Ge2Ga2O5 (P-3m1), at 1.5 GPa by HSE06@PBE -> calculated lowest direct bandgap 1.841 eV
KSnI2Br (P4/mmm) by PBEsol -> E_form -1.10 eV per atom
SnSiO4 (Cmmm), -0.5% biaxial strain in the (001) plane by PBEsol -> strain energy 0.744 meV per atom, average in-plane stress (σxx + σyy)/2 (tensile > 0) -2.112 GPa
PbHgSeTe (P4/mmm) by PET-OMAD-S (machine-learned potential) -> volume 28.3 A^3/atom
Hf3ZrN2 (Amm2), -3% biaxial strain in the (001) plane by PBE -> calculated electronic band gap 0.00 eV
EuGaO3 (C2/m) by r²SCAN (remark: doubtful: it includes the strain energy of another functional's geometry) -> E_form -2.60 eV per atom
InSc2N3 (Cmc21), on the lattice of InGa2N3 by LDA (remark: doubtful) -> hole effective mass mh* harmonically averaged over directions 3.537 m0
Ba2SrTi3O9 (Pmm2), +2% uniaxial strain along [010], other dimensions held by rigid-ion Morse (force field) (remark: doubtful; without LO-TO splitting) -> highest Γ-point phonon frequency 689 cm^-1
In2GaAlN4 (Pm), +1% uniaxial strain along [010] by HSE06@PBE -> calculated lowest direct bandgap 1.701 eV
Ta2Br (C2/m) by PBEsol -> E_form 0.08 eV per atom
germanium monoselenide, 2D sheet by LAK -> calculated lowest direct bandgap 1.018 eV
Heusler Co2MnSb by WC -> magnetization M 1.49 μB per atom
BaSrHfTiO6 (Pmmm), -2% uniaxial strain along [001] by PBEsol -> lattice constant a 4.069 Å, b lattice parameter 5.724 Å, c-axis lattice parameter 5.577 Å, calculated density 6.997 g cm⁻³, mean distance to the closest neighbouring atom 2.138 Å, distance from oxygen to the closest atom in its first coordination shell 1.941 Å
Ga3BP4 (R3m) by PBEsol -> calculated density 3.986 g cm⁻³, mean distance to the closest neighbouring atom 2.202 Å, lattice constant a 3.688 Å, c-axis lattice parameter 36.48 Å, avg. NN distance at the B site (4 neighbors) 2.147 Å
cadmium metastannate (R32), +3% biaxial strain in the (0001) plane by MACE-MPA-0 (machine-learned potential) (remark: without LO-TO splitting) -> highest Γ-point phonon frequency 576 cm^-1
SnGeS2Se2 (Pm) by PET-OMAD-S+D3(BJ) (machine-learned potential) -> E_form -0.36 eV per atom
Ga4P2AsSb (Cm) by GFN1-xTB (tight binding) -> volume 24.3 A^3/atom
CuTlSn2P4 (I-4) by PET-MAD-S 1.6 (machine-learned potential) -> compression modulus 68 GPa
Cd7Si (P4/mmm), +1% uniaxial strain along [001] by r²SCAN -> volume 21.3 A^3/atom
In2Ga4PAs5 (Pm), +2.4% biaxial strain in the (001) plane by PBE (remark: doubtful: the gap is so narrow that the bands may be crossed or inverted) -> calculated electronic band gap 0.06 eV
InGa3TeSe3 (P3m1), +3% biaxial strain in the (0001) plane, other dimensions held by PBE+D3(BJ) -> strain energy 12.97 meV per atom, average in-plane stress (σxx + σyy)/2 (tensile > 0) 2.493 GPa
BN (P-6m2) by r2SCAN+rVV10 -> lowest optical phonon frequency at Γ (imaginary shown as negative) 55.05 cm^-1
MoReS3Se (P3m1) by PBE+D3(BJ) -> volume 17.9 A^3/atom
GeSi3 (P3m1), +2.4% biaxial strain in the (0001) plane, other dimensions held by Tersoff (force field) -> strain energy 16.18 meV per atom, average in-plane stress (σxx + σyy)/2 (tensile > 0) 4.977 GPa
Heusler LiAg2Sn (Fm-3m) by PBEsol -> compression modulus 75 GPa
TaSn (P63/mmc) by PBEsol -> lowest optical phonon frequency at Γ (imaginary shown as negative) -53.00 cm^-1
ScCu2GaO4 (P-3m1) by r²SCAN -> effective mass of electrons 0.50 m0
In8GeSiO16 (P-1), at 4 GPa by PBEsol -> volume 12.5 A^3/atom
In2GaBSb4 (Pm) by PET-OMat-S (machine-learned potential) -> volume 29.5 A^3/atom
LaZrTaO6 (P312) by PBE -> E_form -3.30 eV per atom
ZrTiSe4, 2D sheet, +2% biaxial strain in its plane by HSEsol -> EA 5.28 eV
3R-cuprous aluminate by revPBE -> volume 10.6 A^3/atom [experimental value: volume 10.04 Å³/atom (diffraction)]